Simulation summary

Task: estimate the PBEsol result for the ruthenium germanide Ru3Ge in Pm-3m.
Answer: volume per atom 13.6 Å3/atom

Task: estimate the LDA result for tetragonal GeS2 in I-42d (-0.5% biaxial strain in the (110) plane).
Answer: volume per atom 21.6 Å3/atom
As measured, unstrained GeS2 (I-42d) has a volume of 22.88 Å³/atom (diffraction).

Q: What does r²SCAN+D3(BJ) give for BPS4 in I222?
A: The volume per atom is 21.6 Å3/atom.
When BPS4 (I222) is measured, the volume is 22.15 Å³/atom (diffraction).

Q: What does PBE give for the barium calcium fluoride Ba3CaF8 in Pm-3m?
A: The volume per atom is 18.8 Å3/atom.

Q: What does PBEsol give for HgAuAlO4 in R3m?
A: The volume per atom is 12.6 Å3/atom.

Task: estimate the PBE result for the hafnium tantalum oxide HfTa2O6 in P-3m1.
Answer: volume per atom 10.6 Å3/atom

Task: estimate the GFN1-xTB (tight binding) result for GeSi2 in Cm (under uniaxial strain of +1.5% in the [001] direction).
Answer: volume per atom 22.9 Å3/atom

Task: estimate the PET-OMat-S (machine-learned potential) result for the Co-Pt-Ag-Al compound CoPtAgAl in F-43m.
Answer: volume per atom 14.5 Å3/atom

Task: estimate the PET-OMat-S (machine-learned potential) result for the potassium lithium iron hydride K2LiFeH6 in P4/mmm.
Answer: volume per atom 11.9 Å3/atom

Task: estimate the Tersoff (force field) result for Ge3Si in P-6m2 (+1% uniaxial strain along [0001]).
Answer: volume per atom 22.1 Å3/atom

Task: estimate the PET-MAD-S 1.6+D3(BJ) (machine-learned potential) result for monoclinic In2Ge2O7.
Answer: volume per atom 12.9 Å3/atom
As measured, In2Ge2O7 (C2/m) has a volume of 12.73 Å³/atom (300 K, diffraction).

Task: estimate the r2SCAN result for K2IBr in P4/mmm.
Answer: volume per atom 40.3 Å3/atom

Q: What does LDA give for Sn5SiGe6 in P3m1 (-1% biaxial strain in the (11-20) plane)?
A: The volume per atom is 25.7 Å3/atom.

Task: estimate the PBEsol result for LiNbO3-type MnSnO3 ((0001)-plane biaxial strain: -3%).
Answer: volume per atom 11.4 Å3/atom
In experiments on unstrained MnSnO3 (R-3), the volume is 12.02 Å³/atom (diffraction).

Task: estimate the PBE result for InLiSe in P4/mmm.
Answer: volume per atom 26.0 Å3/atom

Q: What does PBEsol give for Ta2VC3 in Immm?
A: The volume per atom is 10.4 Å3/atom.

Task: estimate the rev-vdW-DF2 result for Sn2Ti2SSe7 in P3m1 (under uniaxial strain of +0.8% in the [11-20] direction).
Answer: volume per atom 23.9 Å3/atom

Task: estimate the r²SCAN+rVV10 result for WMo2VTe8 in Pmm2.
Answer: volume per atom 25.7 Å3/atom

Q: What does BLYP give for the gallium aluminum phosphide GaAlP2 in P3m1 (under uniaxial strain of +0.8% in the [0001] direction)?
A: The volume per atom is 22.3 Å3/atom.

Q: What does PET-OMat-S (machine-learned potential) give for the silver indium antimonide Ag2InSb in P4/mmm?
A: The volume per atom is 22.2 Å3/atom.

Task: estimate the PW91 result for cubic GeSe.
Answer: volume per atom 22.7 Å3/atom
Experiment gives GeSe (Pnma) a volume of 22.91 Å³/atom (diffraction).

Q: What does PET-OMat-S (machine-learned potential) give for dhcp Pd in P63/mmc (+1% biaxial strain in the (0001) plane)?
A: The volume per atom is 15.5 Å3/atom.
Measurements on unstrained Pd (Fm-3m) find a volume of 14.71 Å³/atom (diffraction).

Q: What does PBEsol give for ε-Bi2O3 ((100)-plane biaxial strain: +1%)?
A: The volume per atom is 17.6 Å3/atom.
In experiments on unstrained Bi2O3 (Pccn), the volume is 17.62 Å³/atom (293 K, diffraction).

Task: estimate the PET-OMat-S (machine-learned potential) result for Ag2Pb in Fm-3m.
Answer: volume per atom 25.5 Å3/atom

Q: What does r2SCAN give for Al5PAs2Sb2 in R3m?
A: The volume per atom is 24.9 Å3/atom.

Task: estimate the PBE result for the tantalum niobium oxide TaNbO4 in Cmmm.
Answer: volume per atom 12.0 Å3/atom

Q: What does PBEsol give for PdCuAuSn in Pmm2?
A: The volume per atom is 16.1 Å3/atom.

Q: What does PBEsol give for Bi4AsO4Br in C2/m (at 1 GPa)?
A: The volume per atom is 19.3 Å3/atom.

Task: estimate the PET-MAD-S 1.6 (machine-learned potential) result for the Hg-Sn-Bi compound HgSnBi2 in R3m.
Answer: volume per atom 38.5 Å3/atom

Q: What does MACE-MPA-0 (machine-learned potential) give for the rubidium dysprosium palladium oxide RbDyPdO3 in Imm2?
A: The volume per atom is 15.3 Å3/atom.

Task: estimate the MACE-MPA-0 (machine-learned potential) result for Ni2Ge in Pnma.
Answer: volume per atom 11.9 Å3/atom

Task: estimate the MACE-MPA-0 (machine-learned potential) result for CrBO3 in R-3c.
Answer: volume per atom 9.0 Å3/atom
Experimentally, it has a volume of 8.59 Å³/atom (diffraction).